[PBEsol] GaMn2VO6 in R3, +1.6% biaxial strain in the (0001) plane: volume per atom = 10.1 A^3/atom
[PBEsol] Co5NbTi4 in P4/mmm (remark: doubtful): N(E) within ~0.2 eV of EF = 1.145 states/eV per atom, spin polarization near the Fermi level = 0.96 %, highest spin moment of any atom = 0.604 μB
[PBEsol] Co4Ir3 in R3m, +1% uniaxial strain along [1-100]: volume per atom = 12.3 A^3/atom
[PBEsol] CdZn3S3Se in R3m: N(E) within ~0.2 eV of EF = 0.175 states/eV per atom
[optB88-vdW] Ni4Y3As4 in Immm (remark: doubtful: it includes the strain energy of another functional's geometry): enthalpy of formation = -0.90 eV per atom
[r²SCAN] zirconium germanate in Cm (remark: doubtful: two programs disagree under PBEsol): lattice parameter c = 6.945 Å
[r²SCAN] Ni2ZrMg in P42/mmc: N(E) within ~0.4 eV of EF = 0.695 states/eV per atom
[HSE12s] Pb4CdSnS6 in P2/m: volume per atom = 25.1 A^3/atom
[HSE06] Mo4TaNb3 in P4/mmm: bulk modulus B0 = 239 GPa
[PET-OMat-S+D3(BJ) (machine-learned potential)] Ba2Ca2Zn2AsPBi2 in Cm, at 6 GPa: volume per atom = 25.7 A^3/atom
[DD-RSH-CAM+SOC] C4O6 in P21/c: computed smallest direct gap = 7.163 eV, optical transition energy (median) = 14.78 eV
[PBEsol] CdAgTlS2 in P2/c, on the lattice of KAgCdS2: effective mass of electrons = 0.39 mₑ
[PBEsol] Ba2AlNbO6 in Fm-3m (remark: doubtful): effective mass of electrons = 0.96 mₑ
[PBEsol] K4Au2PBi in Amm2: computed smallest direct gap = 0.947 eV
[BEEF-vdW] NiHf3 in Cmcm: N(E) within ~0.2 eV of EF = 1.154 states/eV per atom
[PET-MAD-S 1.6 (machine-learned potential)] L12 AgPt3 in Pm-3m, +2.25% uniaxial strain along [111], other dimensions held: energy relative to the unstrained structure = 6.577 meV per atom, applied uniaxial stress (σ > 0 for tension) = 5.737 GPa
[DD-RSH-CAM] C4H12I6O4Ta2 in P-1: computed smallest direct gap = 3.415 eV
[r²SCAN] RuCo2Ni2Al5 in R3m (remark: doubtful: it includes the strain energy of another functional's geometry): enthalpy of formation = -0.67 eV per atom
[MS2] Ag3ScAs2O8 in C2/m, +2.4% biaxial strain in the (100) plane (remark: doubtful): mh* (harmonic average over directions) = 3.924 mₑ
[PET-OMAD-S (machine-learned potential)] Al3GaSbAs3 in P3m1 (remark: without LO-TO splitting): highest phonon wavenumber at q = 0 (without LO–TO splitting) = 353 1/cm
[PBEsol] AlBaGeH in P3m1, +1.5% uniaxial strain along [0001]: volume per atom = 20.9 A^3/atom; vs measured: unstrained AlBaGeH (P3m1): volume 21.32 Å³/atom (300 K, diffraction)
[HSE06+D3] SBr3 in Cm: volume per atom = 32.4 A^3/atom
[rev-vdW-DF2] α-Sn4Ir (remark: doubtful: it includes the strain energy of another functional's geometry): enthalpy of formation = -0.23 eV per atom
[r²SCAN] TaRuPb2O6 in P4/mmm, at 10 GPa: a-axis length = 3.962 Å, lattice parameter c = 7.890 Å, crystal density = 10.62 g/cm3, average nearest-neighbour interatomic distance = 2.100 Å, distance from ruthenium to the closest atom in its first coordination shell = 1.981 Å, maximum first-shell bond length around ruthenium = 2.005 Å